DFT results

tetradymite (Te2Bi2S) (space group R-3m) / rVV10 / lowest optical phonon frequency at Γ (imaginary shown as negative): 35.46 cm-1 / κl,avg (300 K): 1.812 W/m·K / lattice thermal conductivity perpendicular to the c axis at room temperature: 2.266 W/m·K / lattice contribution to the c-axis thermal conductivity at room temperature: 0.905 W/m·K / isotopically pure lattice thermal conductivity κ_pure at room temperature, averaged over x, y and z: 1.819 W/m·K
Ag2P2O7 (space group C2/m) / r²SCAN+D4 / ΔEf: -1.58 eV per atom
BaAl2O4 (barium aluminum oxide) (space group I41/a) / r2SCAN / ΔEf: -2.86 eV per atom [experimental value: BaAl2O4 (P63): formation enthalpy -2326 kJ/mol]
Pt2SnHfSe8 (space group P2/m) / LDA (remark: doubtful: it includes the strain energy of another functional's geometry) / ΔEf: -0.56 eV per atom
IrCoGe2 (space group Pmn21), +2% uniaxial strain along [010] / PBEsol / lowest optical phonon frequency at Γ (imaginary shown as negative): 82.45 cm-1
Ga2Se2Te (space group I41md), +3% biaxial strain in the (100) plane / BLYP / calculated smallest direct gap: 0.990 eV
NiNb (space group P4/mmm) / HSE06 (remark: without LO-TO splitting) / highest optical phonon frequency at Γ: 236 cm-1
AlSc2F9 (space group P-3m1), -2.4% biaxial strain in the (0001) plane / r²SCAN+D3(BJ)-ATM (remark: without LO-TO splitting) / highest optical phonon frequency at Γ: 728 cm-1
AgNb8 (space group I4/mmm), -0.5% biaxial strain in the (001) plane / r2SCAN / D(E) averaged from about 0.2 eV below to about 0.2 eV above EF: 0.926 states/eV per atom / strain-induced change in total energy: 0.628 meV atom⁻¹ / average in-plane normal stress (+ tensile, − compressive): -1.207 GPa
CdZnBe2Te4 (space group Pm) / optPBE-vdW (remark: without LO-TO splitting) / highest optical phonon frequency at Γ: 455 cm-1
ZrAuGa (space group F-43m), -0.75% uniaxial strain along [001] / PBEsol on HSE06 bands + spin-orbit coupling / electron mobility (directional average, 300 K): 414.4 cm² V⁻¹ s⁻¹ / μe along the stress axis at room temperature: 379.6 cm² V⁻¹ s⁻¹ / mean transverse electron mobility (⊥ to the loading axis, 300 K): 431.7 cm² V⁻¹ s⁻¹
NbRu2Pt (space group P4/mmm) / PBEsol / ρ(300 K): 12.0 μΩ·cm
SnSi4C5 (space group P3m1) / PET-MAD-S 1.6 (machine-learned potential) / atomic volume: 11.5 A^3/atom
Al6TiSc (space group P-6m2) / PET-OMat-S (machine-learned potential) / atomic volume: 16.6 A^3/atom
Hg2Zn3MgS5Se (space group Cm) / LDA / calculated E_gap: 0.56 eV
AgSeO3 (space group P21/m) / HSE06 / atomic volume: 12.7 A^3/atom
WTa4 (space group R-3m) / PBEsol / lowest optical phonon frequency at Γ (imaginary shown as negative): 130.9 cm-1
NiY (space group Pm-3m) / r2SCAN (remark: doubtful: two programs disagree under PBEsol) / λep: 0.296
Ga2Ag2GeO6 (space group C2/m), at 6 GPa / OFR2 / atomic volume: 11.9 A^3/atom
In5NP2As2 (space group R3m), -2.4% biaxial strain in the (0001) plane / HSE06 / strain-induced change in total energy: 12.43 meV atom⁻¹ / average in-plane normal stress (+ tensile, − compressive): -3.436 GPa
hcp cobalt metal (space group P63/mmc), -2% uniaxial strain along [1-100] / PBEsol+SOC / D(E) averaged from about 0.2 eV below to about 0.2 eV above EF: 0.871 states/eV per atom / largest on-site spin moment: 1.570 μB / largest single-atom μ_orb (magnitude): 0.069 μB [experimental value: unstrained Co (P63/mmc): ordered moment 1.72 μB (for Co, 0 K, neutron diffraction)]
15R-carborundum (space group R3m), +0.8% uniaxial strain along [11-20] / Tersoff (force field) (remark: without LO-TO splitting) / highest optical phonon frequency at Γ: 971 cm-1 [experimental value: unstrained SiC (15R, R3m): highest zone-centre phonon 965 cm⁻¹ (Raman)]
Al2BaSe4 (space group I422) / HSE06 / calculated smallest direct gap: 4.180 eV
FrGe2F5 (space group I4/mmm) / r2SCAN / lowest optical phonon frequency at Γ (imaginary shown as negative): -338.5 cm-1 / ⟨ε∞⟩: 3.523 / long-wavelength index of refraction (isotropic average): 1.877 / Δn (ne − no): -0.189
Ti2Ge (space group P-62m) / r2SCAN / ρ(300 K): 36.3 μΩ·cm
Cd2OTe (space group I-42d) / HSE06 / calculated smallest direct gap: 0.616 eV
AlInP2 (space group I-42d), +3% biaxial strain in the (001) plane / LAK / atomic volume: 24.2 A^3/atom
rhombohedral nickel(III) fluoride (space group R-3c) / BLYP / magnetic moment per atom: 0.25 μB/atom
Ruddlesden-Popper dibarium stannate (space group I4/mmm), -1% uniaxial strain along [001] / mBEEF / atomic volume: 16.5 A^3/atom [experimental value: unstrained Ba2SnO4 (I4/mmm): volume 16.17 Å³/atom (diffraction)]
BaLaV2O5 (space group P4/mmm) / MACE-MPA-0 (machine-learned potential) / C44: 38.78 GPa / νH: 0.332 / longitudinal sound velocity vl (polycrystalline): 5.436 km s⁻¹ / transverse acoustic velocity vT in polycrystalline form: 2.729 km s⁻¹ / ΘD (elastic): 375.7 K
GaIn2Y6P3 (space group C2/m) / PBEsol / bulk modulus: 67 GPa
Mg3BeTe3S (space group Cm) / r2SCAN / ⟨ε∞⟩: 5.156 / long-wavelength index of refraction (isotropic average): 2.271